DFT results

- triclinic C5H9NSe3S in P1: PBEsol+D3(BJ) cell volume per atom 12 A^3/atom
- CeAu2Ga2 in I4/mmm: OFR2 cell volume per atom 20 A^3/atom
- rock salt YSe, +0.8% axial strain in the [001] direction: r2SCAN cell volume per atom 24 A^3/atom [experiment: unstrained YSe (Fm-3m): volume = 23.76 Å³/atom (diffraction)]
- trigonal Ti2NbSi3C6 in P3m1: PBEsol cell volume per atom 12 A^3/atom
- PbTi2SiO6 in Fm-3m, at 8 GPa: r2SCAN cell volume per atom 11 A^3/atom
- monoclinic C7H5N in Pc: PET-OMAD-S+D3(BJ) (machine-learned potential) cell volume per atom 10 A^3/atom [experiment: volume = 10.72 Å³/atom (135 K, diffraction)]
- moschelite (HgI) in I4/mmm, at 0.5 GPa: LDA cell volume per atom 30 A^3/atom [experiment: HgI (I4/mmm) at ambient pressure: volume = 34.92 Å³/atom (150 K, diffraction)]
- hexagonal PdTiGe in P-62m, +1.6% axial strain in the [0001] direction: HSE06 cell volume per atom 15 A^3/atom [experiment: unstrained PdTiGe (P-62m): volume = 15.52 Å³/atom (293 K, diffraction)]
- WRu3FeSi5 in P4mm: PBEsol cell volume per atom 12 A^3/atom
- CuInSe2 in R3m: PBEsol cell volume per atom 24 A^3/atom [experiment: CuInSe2 (I-42d): volume = 24.24 Å³/atom (diffraction)]
- C7H6N4Se in P-1: rVV10 cell volume per atom 11 A^3/atom
- full-Heusler AlCo2Mn: optB88-vdW cell volume per atom 11 A^3/atom